compound & space group & system & method & remark & result & expt. \\
\hline
Ti$_3$PtSi$_4$ & Pm & neutral boron interstitial (B$_{\mathrm{i}}$), 32-atom cell, μ$_i$ = μ$_i$(pure element) & r2SCAN & doubtful: it includes the strain energy of another functional's geometry & formation energy 0.7 eV & - \\
TiSnSeS$_3$ & - & 2D form & PBE & - & energy of mixing from TiSnS4 and TiSnSe4 as such sheets -3.449 meV/atom & - \\
TiNbC$_2$ & R$\bar{3}$m & tungsten substitutional on titanium (WTi), site fraction 1/7 & r2SCAN & - & lattice constant a 3.120 Å; lattice constant c 15.26 Å; mean distance from the doped site to its 6 nearest neighbours 2.183 Å; change in volume per atom -0.024 % & - \\
Bi$_3$Sb$_3$Se$_4$Te$_5$ & Cm & 2D form, number of layers: 2 & MACE-MPA-0+D3(BJ) (machine-learned potential) & - & cleavage energy 0.4 J/m² & - \\
tetragonal germanium(IV) oxide & - & - & PBE & - & formation energy -1.6 eV per atom & formation enthalpy -580 kJ/mol (tetragonal, 298 K) \\
Hf$_2$TiCN$_2$(11$\bar{2}$0) surface & P3m1 & 7.9 Å thick film & r2SCAN & doubtful & density of states within about 0.2 eV of the Fermi level 0.364 states/eV per atom & - \\
silver indium disulfide & Pna2$_1$ & - & HSE06@PBE & - & calculated band gap 1.6 eV & band gap 1.98 eV (300 K, polarized electroreflectance) \\
BaSrBi(100) surface & Imm2 & 10.3 Å thick film & PBE+D3 & doubtful & work function 1.1 eV & - \\